Computed values

Task: estimate the GGA-PBEsol result for Pd2Ge (space group P63/mmc) (at 7.5 GPa).
Answer: volume per atom 14 Å³/atom

Q: What does MACE-MPA-0 (machine-learned potential) give for VNF (space group Cmmm) (remark: not the ground state)?
A: The volume per atom is 11 Å³/atom.

Task: estimate the PET-MAD-S 1.6 (machine-learned potential) result for β-quartz GeO2.
Answer: volume per atom 16 Å³/atom
Measurements on GeO2 (P42/mnm) find a volume of 9.22 Å³/atom (diffraction).

Q: What does GGA-PBEsol give for In3As2Sb (space group Cm) (Cm order with 44% unlike pairs)?
A: The volume per atom is 30 Å³/atom.

Q: What does PET-OMat-S (machine-learned potential) give for LaMnAsO (space group P4/nmm) (at 4 GPa) (remark: doubtful: it relaxed to a cell whose proportions differ from the given one's by over 8%)?
A: The volume per atom is 17 Å³/atom.

Task: estimate the PBE+U result for Na2Mn3BiO8 (space group R-3m).
Answer: volume per atom 13 Å³/atom

Task: estimate the LDA result for rock-salt CsF (space group Fm-3m).
Answer: volume per atom 25 Å³/atom
As measured, it has a volume of 27.11 Å³/atom (diffraction).

Q: What does GGA-PBEsol give for Sn3SSe2 (space group P-3m1)?
A: The volume per atom is 25 Å³/atom.